{"compound": "Ti2N2O", "space_group": "Cmc21", "system": "(010) surface, 6.1 Å film", "method": "MACE-MPA-0 (machine-learned potential)", "surface energy [J m⁻²]": 1.24}
{"compound": "monoclinic scandium gallium aluminum oxide Sc2GaAlO6", "space_group": "Cm", "method": "PBE", "calculated maximum bandgap in the neighbourhood of the Fermi energy [eV]": 2.868, "calculated E_LUMO − E_HOMO [eV]": 2.868}
{"compound": "rhombohedral magnesium cadmium zinc oxide MgCdZn4O6", "space_group": "R3", "system": "neutral point defect V_Zn (site 1 of 2), 24-site supercell, all Δμ = 0 relative to the elemental phases", "method": "LDA", "ΔEf [eV]": 5.86}
{"compound": "(11-20)-oriented rhombohedral InB3P2Sb2 surface", "space_group": "R3m", "system": "thickness t = 9.3 Å", "method": "PBE", "valence band maximum below the vacuum level [eV]": 4.73}
{"compound": "NbAl12", "space_group": "Im-3", "system": "(001) surface, 11.4 Å film", "method": "optB88-vdW", "density of states N(E) averaged over approximately EF ± 0.2 eV [states/eV per atom]": 0.418}
{"compound": "Sn2Ge5Si5", "space_group": "Pm", "system": "P substituting for Si (site 3 of 5), 1 in 10", "method": "optB86b-vdW", "remark": "doubtful: it includes the strain energy of another functional's geometry", "energy of substitution [eV]": -0.10}
{"compound": "(001)-oriented tetragonal niobium germanide NbGe2 surface", "space_group": "I4/mmm", "system": "thickness t = 8.5 Å", "method": "PBEsol", "density of states N(E) averaged over approximately EF ± 0.2 eV [states/eV per atom]": 0.384}
{"compound": "Fe2Co4Ni intermetallic", "system": "(100)-oriented film, approximately 10 Å thick, indexed in the unit cell of the ordered structure", "method": "PBE", "density of states N(E) averaged over approximately EF ± 0.2 eV [states/eV per atom]": 1.075, "spin polarisation in the vicinity of the Fermi level [%]": -68.05, "maximum local spin moment [Bohr magnetons]": 2.647}
{"compound": "monoclinic gadolinium yttrium indium oxide GdYIn2O6", "space_group": "Cm", "method": "PBE", "remark": "doubtful: the cell and its end members may not have kept one structure", "mixing enthalpy with respect to C2/m GdInO3 and C2/m YInO3 [meV/atom]": 1.060}
{"compound": "(110)-oriented orthorhombic ordered NiGe0.5Si0.5 surface", "space_group": "Pmm2", "system": "thickness t = 9.0 Å", "method": "PBE", "remark": "doubtful: it includes the strain energy of another functional's geometry", "surface energy [J m⁻²]": 0.81}
{"compound": "γ-InSe", "space_group": "R3m", "method": "LDA", "calculated E_LUMO − E_HOMO [eV]": 0.163}
{"compound": "orthorhombic ordered W0.25Mo0.75S2", "space_group": "Pmm2", "system": "neutral point defect V_Mo (site 2 of 3), 24-site supercell, all Δμ = 0 relative to the elemental phases", "method": "PBE+D3(BJ)", "ΔEf [eV]": 6.92}
{"compound": "orthorhombic Ta2MoCN2", "space_group": "Amm2", "method": "r2SCAN", "density of states N(E) averaged over approximately EF ± 0.2 eV [states/eV per atom]": 0.166}
{"compound": "TaNb2CN2", "space_group": "Immm", "system": "neutral Nb vacancy, 30-atom cell, from the pure elements", "method": "PBEsol", "ΔEf [eV]": 1.44}
{"compound": "(11-20)-oriented rhombohedral ordered ZnS0.25Se0.75 surface", "space_group": "R3m", "system": "thickness t = 5.9 Å", "method": "SevenNet-l3i5+D3(BJ) (machine-learned potential)", "surface energy [J m⁻²]": 0.64}
{"compound": "hexagonal titanium tantalum aluminum carbide TiTaAlC", "space_group": "P63mc", "method": "PBE", "cell parameter a [angstrom]": 3.071, "c-axis lattice parameter [angstrom]": 13.88}
{"compound": "trigonal PtSeTe", "space_group": "P3m1", "method": "optB88-vdW", "density of states N(E) averaged over approximately EF ± 0.4 eV [states/eV per atom]": 0.325}
{"compound": "(11-20)-oriented hexagonal W2CSi surface", "space_group": "P-6m2", "system": "thickness t = 8.9 Å", "method": "PBE", "density of states N(E) averaged over approximately EF ± 0.2 eV [states/eV per atom]": 0.411}
{"compound": "(11-20)-oriented rhombohedral indium gallium aluminum phosphide In2GaAl2P5 surface", "space_group": "R3m", "system": "thickness t = 4.0 Å", "method": "PBEsol", "valence band maximum below the vacuum level [eV]": 5.71}
{"compound": "trigonal hafnium tungsten carbide HfWC", "space_group": "P3m1", "method": "PBEsol", "cell parameter a [angstrom]": 3.096, "c-axis lattice parameter [angstrom]": 4.994, "ρ [g cm⁻³]": 15.00, "mean nearest-neighbor separation [angstrom]": 2.173, "minimum interatomic distance [angstrom]": 2.138}
{"compound": "monoclinic HfSnS2Se2", "space_group": "Pm", "system": "ultrathin sheet, 2 ML", "method": "HSE06", "calculated direct band gap [eV]": 1.083}
{"compound": "InGaPSb", "space_group": "R3m", "system": "(11-20) surface, 4.3 Å film", "method": "PET-OMAD-S (machine-learned potential)", "surface energy [J m⁻²]": 0.35}
{"compound": "TaNS", "space_group": "P4/nmm", "method": "r2SCAN", "elastic constant C44 [GPa]": 58.33, "VRH Poisson's ratio": 0.341, "isotropic aggregate VP [km s⁻¹]": 5.774, "polycrystalline shear wave velocity [km s⁻¹]": 2.837, "elastic Debye temperature θD [K]": 405.4}
{"compound": "B1 LiH", "measured": "volume = 8.16 Å³/atom (diffraction)", "method": "PBE", "cell volume per atom [A^3/atom]": 8.0}